DFT results

Y3Zr2N4 (#164); r²SCAN+rVV10; compression modulus 153 GPa
Mn12O7F17 (#1); r²SCAN+U; compression modulus 103 GPa
DyIr2Si2 (#129); r2SCAN; compression modulus 196 GPa
BaZrAs2 (R-3m); r²SCAN+rVV10; compression modulus 70 GPa
Sc2HfZr2 (#63); r2SCAN; compression modulus 75 GPa
GdOs2B2 (#70); r2SCAN; compression modulus 209 GPa
HfFeIrAl (#216); r2SCAN; compression modulus 216 GPa
Ti2AlN (#194); r2SCAN; compression modulus 168 GPa [lab value: bulk modulus = 176.3 GPa (ultrasonic pulse echo)]
AlRuIrO6 (P-31c); r2SCAN; compression modulus 252 GPa
Pt2PdIn (#119); r2SCAN; compression modulus 195 GPa
Pd2AgAs (Cmcm); r2SCAN; compression modulus 124 GPa
Ag2Cu2TiS4 (I-42m); r2SCAN; compression modulus 64 GPa